HSEsol run on bismuthinite (bismuth sulfide) finished: elastic modulus C33 = 67.0 GPa, elastic modulus C44 = 33.8 GPa, elastic modulus C66 = 7.5 GPa
revTPSS run on scandium chromium oxide Sc₃CrO₆ (R-3, #148) finished: Cr spin moment = 2.38 Bohr magnetons
SCAN run on InPS4 (I-4) finished: V/N = 24.7 Å³/atom [experiment: volume 23.87 Å³/atom (diffraction)]
BLYP run on RbTi2(PO4)3 (R-3c) finished: elastic modulus C33 = 208 GPa, elastic modulus C44 = 73.1 GPa, elastic modulus C66 = 48.9 GPa